Calculated properties

According to r²SCAN, face-centered cubic Co has a density of states within about 0.2 eV of the Fermi energy of 0.654 states/eV per atom, an avg. Fermi velocity v_F of 5.444 10⁵ m/s, a near-E_F spin polarization of -60.42 % and a largest local spin magnetic moment μ_spin of 1.958 μ_B. Experimentally, Co (cubic close-packed (fcc), nanocrystalline, Fm-3m) has an ordered moment of 1.8 μB (film, 21.6 nm, for Co, 300 K, SQUID magnetometry). At the GGA-PBEsol level, Cr2Te3 [R-3] shows a cell volume per atom of 23 Å^3/atom. Experimentally, Cr2Te3 (P-31c) has a volume of 24.27 Å³/atom (diffraction). At the GGA-PBE level, FeSe [R-3m, rhombohedral] shows a density of states within about 0.4 eV of the Fermi energy of 0.750 states/eV per atom and a largest local spin magnetic moment μ_spin of 2.744 μ_B. At the DFT-LDA level, In2GaSb3 [I-4m2, tetragonal] shows a cell volume per atom of 31 Å^3/atom. At the PBE+D3(BJ) level, ZnTe [F-43m] (+0.8% biaxial strain in the (001) plane) shows an energy relative to the unstrained structure of 0.466 meV/atom and an avg. in-plane stress (+ = tension) of 0.595 GPa. At the GGA-PBE level, HfTaNbZrO8 [Cmm2] (+3% uniaxial strain along [100]) shows an energy relative to the unstrained structure of 11.51 meV/atom and a σ_uniaxial (tensile > 0) of 9.867 GPa. According to GGA-PBEsol, LiPd2Cd [Fm-3m, cubic] has a lowest optical-branch frequency at the BZ center (negative for an imaginary mode) of 130.2 cm⁻¹. At the DFT-LDA level, Ir2Co3Ni [C2/m, monoclinic] shows a density of states within about 0.2 eV of the Fermi energy of 1.399 states/eV per atom, a near-E_F spin polarization of -8.25 % and a largest local spin magnetic moment μ_spin of 1.391 μ_B. According to GGA-PBE, ordered InP0.5As0.5 [P3m1, trigonal] has a cell volume per atom of 28 Å^3/atom. According to GGA-PBE, TiBiFe2O6 [R3, rhombohedral] (at a pressure of 12 GPa) has a cell volume per atom of 11 Å^3/atom. At the GGA-PBE level, YInN2 [P4/mmm, tetragonal] (at a pressure of 3 GPa) shows an incompressibility of 164 GPa. According to r²SCAN, Ta3Nb4VN8 [Cm, monoclinic] (biaxially strained by -1.2% in the (001) plane) has a longest Ta–X distance (X = first-shell neighbor) of 2.253 Å and an out-of-plane strain ε_⊥ for the (001) orientation of 0.508 %. At the PET-OMat-S (machine-learned potential) level, MnNiAsBr [P3m1, trigonal] (at a pressure of 8 GPa) shows a cell volume per atom of 15 Å^3/atom. At the PW91 level, VWCN [R3m, rhombohedral] (+2% strain along the [0001] axis, no transverse cell relaxation) shows a density of states within about 0.2 eV of the Fermi energy of 0.450 states/eV per atom, an avg. Fermi velocity v_F of 4.373 10⁵ m/s, an energy relative to the unstrained structure of 4.635 meV/atom and a σ_uniaxial (tensile > 0) of 7.396 GPa. According to GGA-PBEsol, Co3NiGeSi3 [R3] (-1% biaxial strain in the (0001) plane) has an a-axis lattice constant of 6.210 Å, a c-axis length of 7.821 Å, a density of 7.483 g/cm^3, an average nearest-neighbor distance of 2.305 Å, a distance from cobalt to the closest atom in its first coordination shell of 2.287 Å and a longest Co–X distance (X = first-shell neighbor) of 2.767 Å. According to r²SCAN, FeCoB2 [Pmn21, orthorhombic] has a cell volume per atom of 8 Å^3/atom. At the GGA-PBE level, VSnS4 [Cmmm, orthorhombic] shows a cell volume per atom of 21 Å^3/atom. According to GGA-PBEsol, Mo6PtAl [Pm-3] has a cell volume per atom of 15 Å^3/atom. At the r²SCAN level, CsRbPtI6 [F-43m] (-1.6% biaxial strain in the (111) plane) shows an effective mass of electrons of 0.36 m_e. According to non-SCC DFTB (tight binding), 3C-SiC [F-43m, cubic] (+2.4% [110] uniaxial strain) has an energy relative to the unstrained structure of 7.598 meV/atom and a σ_uniaxial (tensile > 0) of 9.184 GPa. At the GGA-PBEsol level, NaHgP [P63mc, hexagonal] (keeping the NaSnP lattice) shows a density of states within about 0.2 eV of the Fermi energy of 0.594 states/eV per atom, a second-order elastic constant C11 of -6.35 GPa, a second-order elastic constant C12 of -8.61 GPa, a second-order elastic constant C13 of 12.06 GPa, a second-order elastic constant C33 of 9.50 GPa and a second-order elastic constant C44 of -1.07 GPa. At the Tersoff (force field) level, ordered Ge0.125Si0.875 [Amm2, orthorhombic] (biaxially strained by +0.5% in the (100) plane) shows a cell volume per atom of 20 Å^3/atom. According to r²SCAN, hexagonal WN [P-6m2, hexagonal] has a second-order elastic constant C13 of 282.9 GPa, a second-order elastic constant C33 of 732.5 GPa, a second-order elastic constant C44 of 129.1 GPa, a VRH Poisson's ratio of 0.302, a polycrystalline longitudinal sound velocity of 6.319 km s⁻¹ and a polycrystalline shear wave velocity of 3.362 km s⁻¹. According to GGA-PBEsol, Sr2TiNbO6 [P4/mmm, tetragonal] (applied [110]–[001] shear of +2.25%) has a density of states within about 0.2 eV of the Fermi energy of 0.208 states/eV per atom, an energy relative to the unstrained structure of 1.704 meV/atom and a τ of 1.956 GPa. According to RPBE, Ag2CoO2 [R-3m, rhombohedral] has a magnetization M of 0.0 μ_B/atom. At the rev-vdW-DF2 level, BN [P63/mmc, hexagonal] (initial structure: NiAs type) shows a cell volume per atom of 5 Å^3/atom. As measured, BN (F-43m) has a volume of 5.91 Å³/atom (diffraction). At the GGA-PBEsol level, HfZrGeSiO8 [I-4, tetragonal] (-2.4% [001] uniaxial strain) shows a calculated E_g (direct) of 4.402 eV. According to PBEsol+D3(BJ), CO2 [Fd-3m, cubic] has an E_form of -0.4 eV/atom. At the rev-vdW-DF2 level, WSeS [P-3m1, trigonal] shows a cell volume per atom of 19 Å^3/atom. According to GGA-PBEsol, BaSrRu2O6 [Fm-3m] has a cell volume per atom of 12 Å^3/atom. At the PET-OMat-S (machine-learned potential) level, Ga2AlP3 [P3m1, trigonal] shows a cell volume per atom of 21 Å^3/atom. According to GFN1-xTB (tight binding), AlB5N6 [Cm, monoclinic] (at a pressure of 4 GPa) has a cell volume per atom of 7 Å^3/atom.